Simulation summary

* cubic Pd3Y4 (I-43d, No. 220): r²SCAN volume 24 Å³/atom
* orthorhombic WBi2O6 (P2_12_12_1, No. 19): HSE06 formation energy -1.6 eV/atom [experiment: WBi2O6 (Pca21): formation enthalpy -1441 kJ/mol, or -1.659 eV/atom (oxide-melt solution calorimetry)]
* orthorhombic Zn2MgO3 (Cmc2_1, No. 36), (100) surface: r²SCAN ionization potential 6.5 eV
* monoclinic In2SeS2 (Cc, No. 9): r²SCAN+rVV10 formation energy -0.7 eV/atom
* cubic ordered Mg0.75Hg0.25Te (P-43m, No. 215): HSEsol calculated band gap 2.0 eV
* triclinic KHTe2O6F2 (P1, No. 1): r²SCAN+rVV10 depth of the self-trapped hole's level 2.16 eV, hole self-trapping energy 1.08 eV
* tetragonal PtNi2Ta2 (I4/mmm, No. 139): r²SCAN density 15.43 g/cm³, energy above competing phases 166 meV/atom, cohesive energy 6.49 eV/atom, states at Fermi level 1.12 per eV per atom
* monoclinic Ru4Nd3CaO12 (Pm, No. 6): r²SCAN (remark: 4f moments left out) magnetic moment 0.2 μB/atom
* triclinic Mo7Si15BAsO48 (P1, No. 1): r²SCAN+U density 3.80 g/cm³, energy above competing phases 95 meV/atom
* orthorhombic Ga2Ru (Fddd, No. 70): HSE06 volume 14 Å³/atom
* rhombohedral AlPtBa (R-3m, No. 166): r²SCAN+rVV10 shear modulus 7 GPa, Young's modulus 19 GPa
* orthorhombic CdTe2 (Pnnm, No. 58): PBEsol formation energy -0.1 eV/atom
* monoclinic Al5Si18C20PN4 (Pm, No. 6), (001) surface: r²SCAN (remark: may be polar) surface energy 3.5 J/m2
* rhombohedral ZrMgN2 (R3m, No. 160): r²SCAN shear modulus 65 GPa, Young's modulus 173 GPa
* ThNbC2 (Pnma): r²SCAN mean surface energy of the equilibrium shape 1.97 J/m², share of the equilibrium shape on its main form of face 21 %, flatness of the equilibrium shape 1.04, elongation of the equilibrium shape 1.02, sphericity of the equilibrium shape 0.96, formation energy of a 5 nm particle -0.315 eV per atom
* orthorhombic Al6MgGeP8 (Pmn2_1, No. 31), (100) surface: r²SCAN surface energy 0.9 J/m2